Calculated properties

Task: estimate the PBEsol result for alpha-Li<sub>3</sub>Sb (under 4.5 GPa).
Answer: unit-cell parameter a 4.471 angstrom, c 7.893 angstrom, ρ<sub>calc</sub> 3.465 g/cm3, average distance from each atom to its closest neighbor 2.564 angstrom, shortest Li nearest-neighbour distance 2.547 angstrom and longest Li bond length in the first coordination shell 2.937 angstrom
Experimentally, Li3Sb (Na3As type, P63/mmc) at ambient pressure has a = 4.71 Å (high-temperature phase). Experimentally, Li3Sb (hexagonal, P63/mmc) at ambient pressure has a density of 2.96 g/cm³ (calculated density).

Task: estimate the PBEsol result for Ir<sub>3</sub>O<sub>8</sub>Ti in No. 12 (under 2.5 GPa).
Answer: unit-cell parameter a 8.987 angstrom, unit-cell edge length b 6.175 angstrom, c 4.508 angstrom, ρ<sub>calc</sub> 9.989 g/cm3, average distance from each atom to its closest neighbor 1.948 angstrom and shortest Ir nearest-neighbour distance 1.944 angstrom

Task: estimate the r²SCAN result for Ta2Al3C4 in P63/mmc.
Answer: unit-cell parameter a 3.282 angstrom, c 21.50 angstrom, ρ<sub>calc</sub> 8.130 g/cm3, average distance from each atom to its closest neighbor 2.051 angstrom, shortest Ta nearest-neighbour distance 2.206 angstrom and longest Ta bond length in the first coordination shell 2.445 angstrom

Q: What does r²SCAN give for Si<sub>8</sub>Ti<sub>5</sub>V<sub>3</sub> in No. 65 (uniaxial [001] strain of +2%)?
A: The unit-cell parameter a is 8.363 angstrom, the unit-cell edge length b is 14.87 angstrom, the c is 3.567 angstrom, the ρ<sub>calc</sub> is 4.617 g/cm3, the average distance from each atom to its closest neighbor is 2.554 angstrom and the shortest Si nearest-neighbour distance is 2.527 angstrom.

Task: estimate the PBE result for Cr<sub>4</sub>P<sub>2</sub>Si<sub>5</sub>Zr<sub>4</sub> in No. 139.
Answer: unit-cell parameter a 13.23 angstrom and c 5.081 angstrom

Q: What does PBE+D3(BJ) give for Ga<sub>2</sub>S<sub>2</sub>Se in No. 164 (under 1 GPa)?
A: The unit-cell parameter a is 3.671 angstrom, the c is 9.461 angstrom, the ρ<sub>calc</sub> is 4.248 g/cm3, the average distance from each atom to its closest neighbor is 2.326 angstrom and the ΔV/V<sub>0</sub> is -2.548 %.

Task: estimate the PBE result for LaO<sub>6</sub>PrV<sub>2</sub> in No. 123.
Answer: unit-cell parameter a 3.884 angstrom, c 7.747 angstrom, ρ<sub>calc</sub> 6.787 g/cm3 and average distance from each atom to its closest neighbor 2.098 angstrom

Task: estimate the PBEsol result for ordered Na<sub>0.5</sub>Li<sub>0.5</sub>NbO<sub>3</sub> in No. 146 (uniaxial [0001] strain of -1%).
Answer: unit-cell parameter a 5.349 angstrom, c 13.66 angstrom, ρ<sub>calc</sub> 4.588 g/cm3, average distance from each atom to its closest neighbor 1.959 angstrom, shortest O nearest-neighbour distance 1.885 angstrom and longest O bond length in the first coordination shell 2.292 angstrom

Task: estimate the PBEsol result for hexagonal GaN (under 4 GPa).
Answer: unit-cell parameter a 3.160 angstrom, c 5.149 angstrom, ρ<sub>calc</sub> 6.245 g/cm3, average distance from each atom to its closest neighbor 1.932 angstrom, shortest Ga nearest-neighbour distance 1.932 angstrom and longest Ga bond length in the first coordination shell 1.939 angstrom
Measurements on GaN (P63mc) at ambient pressure find a = 3.19, c = 5.189 Å. Measurements on GaN (wurtzite, P63mc) at ambient pressure find a density of 6.15 g/cm³ (300 K).

Task: estimate the PBE result for Fe<sub>3</sub>Hf<sub>2</sub>Tc in No. 194.
Answer: unit-cell parameter a 4.950 angstrom and c 8.315 angstrom

Q: What does rVV10 give for MoNbTe<sub>4</sub> in No. 187 (uniaxial [11-20] strain of -4.5%)?
A: The unit-cell parameter a is 3.679 angstrom, the c is 14.21 angstrom, the ρ<sub>calc</sub> is 7.179 g/cm3, the average distance from each atom to its closest neighbor is 2.787 angstrom, the shortest Nb nearest-neighbour distance is 2.817 angstrom and the longest Nb bond length in the first coordination shell is 2.843 angstrom.

Q: What does PBEsol give for Ag<sub>3</sub>Ni<sub>3</sub>Sn<sub>2</sub> in No. 6?
A: The unit-cell parameter a is 5.224 angstrom, the unit-cell edge length b is 4.333 angstrom, the c is 5.447 angstrom, the ρ<sub>calc</sub> is 9.941 g/cm3, the average distance from each atom to its closest neighbor is 2.588 angstrom and the β (conventional cell) is 93.11 deg.

Task: estimate the r²SCAN result for Mo<sub>3</sub>N<sub>6</sub>Nb<sub>2</sub>Ti in No. 156.
Answer: unit-cell parameter a 2.884 angstrom, c 17.04 angstrom, ρ<sub>calc</sub> 8.195 g/cm3, average distance from each atom to its closest neighbor 2.174 angstrom, shortest Ti nearest-neighbour distance 2.118 angstrom and longest Ti bond length in the first coordination shell 2.141 angstrom

Q: What does PBE give for Hf2ZrTiN4 in Cm (-0.8% biaxial strain in the (001) plane)?
A: The unit-cell parameter a is 10.44 angstrom, the unit-cell edge length b is 3.156 angstrom, the c is 5.549 angstrom, the ρ<sub>calc</sub> is 10.19 g/cm3, the average distance from each atom to its closest neighbor is 2.214 angstrom and the shortest Zr nearest-neighbour distance is 2.241 angstrom.

Q: What does rev-vdW-DF2 give for hexagonal GeSb4Te7 in P-3m1?
A: The unit-cell parameter a is 4.308 angstrom, the c is 23.57 angstrom, the ρ<sub>calc</sub> is 6.369 g/cm3 and the average distance from each atom to its closest neighbor is 3.033 angstrom.
Measurements on it find a = 4.21, c = 23.65 Å (hexagonal) and a density of 6.503 g/cm³ (trigonal, calculated from lattice parameters).

Q: What does PBE give for a 2D sheet of ordered In<sub>0.5</sub>AlGa<sub>0.5</sub>Se<sub>3</sub>?
A: The unit-cell parameter a is 3.810 angstrom, the unit-cell edge length b is 7.356 angstrom, the average distance from each atom to its closest neighbor is 2.456 angstrom, the thickness t measured between outermost atomic centres is 6.253 angstrom, the shortest In nearest-neighbour distance is 2.680 angstrom and the longest In bond length in the first coordination shell is 2.741 angstrom.

Task: estimate the PBEsol result for LaYAl2O6 in Fm-3m.
Answer: unit-cell parameter a 7.453 angstrom, ρ<sub>calc</sub> 6.061 g/cm3 and average distance from each atom to its closest neighbor 2.018 angstrom

Task: estimate the PBE result for CsSb<sub>2</sub>Se<sub>6</sub> in No. 227 (under 4.5 GPa).
Answer: unit-cell parameter a 13.07 angstrom, ρ<sub>calc</sub> 5.063 g/cm3, average distance from each atom to its closest neighbor 2.747 angstrom, shortest Se nearest-neighbour distance 2.636 angstrom, longest Se bond length in the first coordination shell 2.636 angstrom and ΔV/V<sub>0</sub> -11.13 %

Task: estimate the r²SCAN result for LaNi<sub>2</sub>Sn<sub>2</sub> in No. 139 (under 8 GPa).
Answer: unit-cell parameter a 4.368 angstrom, c 10.17 angstrom, ρ<sub>calc</sub> 8.449 g/cm3, average distance from each atom to its closest neighbor 2.642 angstrom, shortest Sn nearest-neighbour distance 2.464 angstrom and longest Sn bond length in the first coordination shell 2.464 angstrom
Measurements on LaNi2Sn2 (CeAl2Ga2 type, I4/mmm) at ambient pressure find a = 4.461, c = 10.19 Å.

Task: estimate the PBEsol result for monoclinic O<sub>2</sub>Zr in No. 14 (uniaxial [100] strain of +2.4%).
Answer: unit-cell parameter a 5.254 angstrom, unit-cell edge length b 5.167 angstrom, c 5.298 angstrom, ρ<sub>calc</sub> 5.789 g/cm3, average distance from each atom to its closest neighbor 2.090 angstrom and shortest Zr nearest-neighbour distance 2.058 angstrom
Measurements on O2Zr (P21/c) find a = 5.147, b = 5.204, c = 5.313 Å (X-ray powder diffraction, on the paper's own axes). Measurements on unstrained O2Zr (baddeleyite, P21/c) find a density of 5.7 g/cm³ (specific gravity).

Task: estimate the PBEsol result for Al<sub>2</sub>Ga<sub>3</sub>InSb<sub>6</sub> in No. 8 (uniaxial [010] strain of -0.8%).
Answer: unit-cell parameter a 22.82 angstrom, unit-cell edge length b 4.352 angstrom, c 7.613 angstrom, ρ<sub>calc</sub> 5.170 g/cm3, average distance from each atom to its closest neighbor 2.660 angstrom and shortest Sb nearest-neighbour distance 2.622 angstrom

Task: estimate the LDA result for Al<sub>2</sub>CoNi in No. 123.
Answer: unit-cell parameter a 2.798 angstrom, c 5.696 angstrom, ρ<sub>calc</sub> 6.391 g/cm3, average distance from each atom to its closest neighbor 2.432 angstrom, shortest Ni nearest-neighbour distance 2.450 angstrom and longest Ni bond length in the first coordination shell 2.450 angstrom

Q: What does r²SCAN give for β-Ag<sub>2</sub>Te ((001)-plane biaxial strain: -1.5%)?
A: The unit-cell parameter a is 7.882 angstrom, the unit-cell edge length b is 4.430 angstrom, the c is 9.141 angstrom, the ρ<sub>calc</sub> is 8.361 g/cm3, the average distance from each atom to its closest neighbor is 2.861 angstrom and the shortest Te nearest-neighbour distance is 2.860 angstrom.
In experiments on Ag2Te (monoclinic beta phase, P21/c), a = 8.162, b = 4.467, c = 8.973 Å (P21/c setting, on the paper's own axes). In experiments on unstrained Ag2Te (hessite, III, monoclinic, P21/c), the density is 8.405 g/cm³ (298 K, X-ray density).

Q: What does PBE give for KLaO<sub>6</sub>Zr<sub>2</sub> in No. 121 ((001)-plane biaxial strain: -0.8%)?
A: The unit-cell parameter a is 5.734 angstrom, the c is 8.504 angstrom, the ρ<sub>calc</sub> is 5.422 g/cm3, the average distance from each atom to its closest neighbor is 2.209 angstrom, the shortest Zr nearest-neighbour distance is 2.100 angstrom and the longest Zr bond length in the first coordination shell is 2.126 angstrom.